{"formula": "SrO3", "sg": "Aea2, #41", "xc": "Boltzmann equation in the hybrid HSE06", "mean relative phonon linewidth at 300 K (HSE06) [%]": 11.5}
{"formula": "Gd3FeO6", "sg": "Cmc21, #36", "xc": "Boltzmann equation in r2SCAN+U", "remark": "without scattering by spins", "κ_lat anisotropy ratio (max/min) at 600 K from BTE calculations using r2SCAN with a Hubbard U correction": 1.49, "r2SCAN+U BTE phonon thermal conductivity κph in the direction of poorest heat conduction at 600 K [W/(m·K)]": 2.07, "mean phonon thermal conductivity κph at 600 K calculated using r2SCAN with a Hubbard U correction [W/(m·K)]": 2.52}
{"formula": "CaAg3Ge", "sg": "P4/nmm", "xc": "r2SCAN+rVV10", "heat of formation [eV per atom]": -0.22}
{"formula": "RbLaNb2O7", "sg": "Imma", "xc": "r2SCAN+rVV10", "heat of formation [eV per atom]": -3.14}
{"formula": "Zr2Co2In", "sg": "P4/mbm, #127", "xc": "r2SCAN", "bulk elastic modulus [GPa]": 122}
{"formula": "BaAg4Te3", "sg": "Cmcm", "case": "(131) surface", "xc": "r2SCAN+rVV10", "surface energy γ [J/m²]": 0.28}
{"formula": "B2 ScCu", "xc": "r2SCAN+rVV10", "mean interband contribution to Im ε between 800 and 2500 nm": 22.2, "volume-normalized absorption cross-section of a small spherical particle in water, averaged over λ = 700–1350 nm [μm² per μm³]": 8.9, "volume-normalized absorption cross-section of a small spherical particle in water, averaged over λ = 400–700 nm [μm² per μm³]": 27.1}
{"formula": "CaBeGe", "sg": "P-6m2, #187", "xc": "G0W0 from r2SCAN", "excited-electron lifetime at 2 eV from one-shot GW [fs]": 3.8, "G0W0 electron inelastic scattering length at 2 eV [nm]": 2.69, "G0W0 electron inelastic scattering length at 5 eV [nm]": 1.0, "quasihole lifetime at 2 eV from one-shot GW [fs]": 2.4, "hole IMFP at 2 eV (G0W0) [nm]": 1.8}
{"formula": "Cu7Ag3", "sg": "P4/mmm", "xc": "r2SCAN+rVV10", "mean interband contribution to Im ε between 800 and 2500 nm": 8.9, "volume-normalized absorption cross-section of a small spherical particle in water, averaged over λ = 700–1350 nm [μm² per μm³]": 1.1, "volume-normalized absorption cross-section of a small spherical particle in water, averaged over λ = 400–700 nm [μm² per μm³]": 29.5}
{"formula": "Mn2FeTaO6", "sg": "R3, #146", "xc": "HSE06, on the structure from r2SCAN+U", "ε_inf": 4.94}
{"formula": "double perovskite Ca2FeMoO6", "xc": "r2SCAN", "bulk elastic modulus [GPa]": 172}
{"formula": "Sr5Ag2O8 (110)", "sg": "Immm, #71", "xc": "r2SCAN", "surface energy γ [J/m²]": 1.03}
{"formula": "ErZrMn4Si4", "sg": "P4/mmm, #123", "xc": "r2SCAN", "shear elastic modulus [GPa]": 93, "E [GPa]": 231}
{"formula": "ScGaO3", "sg": "C2/m, #12", "xc": "TASK", "TASK-calculated energy separation between the lowest direct gap and the fundamental gap [eV]": 0.00}
{"formula": "ScZr2N3", "sg": "Immm, #71", "xc": "PBEsol", "bulk resistivity at room temperature [micro-ohm cm]": 11.2}
{"formula": "Pb3TiO5", "sg": "P21, #4", "case": "carriers: electrons", "xc": "HSE06 with spin-orbit coupling where it matters, over all directions", "CBM effective mass [m0]": 1.56}
{"formula": "Fe5Ga2Si", "sg": "I4/mmm, #139", "xc": "r2SCAN", "heat of formation [eV per atom]": -0.12}
{"formula": "ZrNiIr (011)", "sg": "Imma, #74", "case": "non-spin-polarized", "xc": "r2SCAN", "surface energy γ [J/m²]": 2.23}
{"formula": "Ba3MnNb2O9", "sg": "P-3m1", "xc": "r2SCAN", "shear elastic modulus [GPa]": 76, "E [GPa]": 194}
{"formula": "InNbS2", "sg": "P-6m2, #187", "xc": "r2SCAN", "crystal density [g/cm^3]": 5.60, "ΔE vs. competing phases [meV/atom]": 38, "cohesion energy [eV per atom]": 4.68, "density of states at the Fermi energy [per eV per atom]": 0.40}
{"formula": "CrP2O7", "sg": "P21, #4", "xc": "r2SCAN+U", "thermal-conductivity-weighted median phonon mean free path Λ50 at 300 K (Boltzmann transport, r2SCAN with Hubbard U) [nm]": 19.2, "four-phonon scattering fraction for heat-carrying modes at 300 K from the Boltzmann transport equation with r2SCAN+U [%]": 17.8, "increase in κL for isotopically pure versus natural material at 300 K in r2SCAN+U [%]": 0.13}
{"formula": "Ta2Pd", "sg": "Fmmm, #69", "xc": "r2SCAN", "bulk elastic modulus [GPa]": 213}
{"formula": "NaPt2Se3", "sg": "P63mc", "xc": "HSE06", "lattice contribution to the a-axis thermal conductivity at 300 K (HSE06 + BTE) [W/(m·K)]": 3.41, "lattice contribution to the thermal conductivity along b at 300 K (Boltzmann transport, HSE06 hybrid functional) [W/(m·K)]": 3.41, "lattice part of the thermal conductivity parallel to c at 300 K (Boltzmann transport theory, HSE06 hybrid DFT) [W/(m·K)]": 0.32, "phonon MFP at 50% of cumulative κL at 300 K from the HSE06 Boltzmann transport equation [nm]": 34.9, "isotopically pure mean κL at 300 K (HSE06, BTE) [W/(m·K)]": 2.44, "τ_4ph⁻¹/τ_tot⁻¹ for heat-carrying phonons at T = 300 K (HSE06, Boltzmann equation) [%]": 10.4}
{"formula": "alpha-GeS", "lab value": "electronic permittivity = 14.8 (along c)", "xc": "HSE06, on the structure from r2SCAN+rVV10", "optical dielectric constant ε∞ calculated with HSE06": 10.19}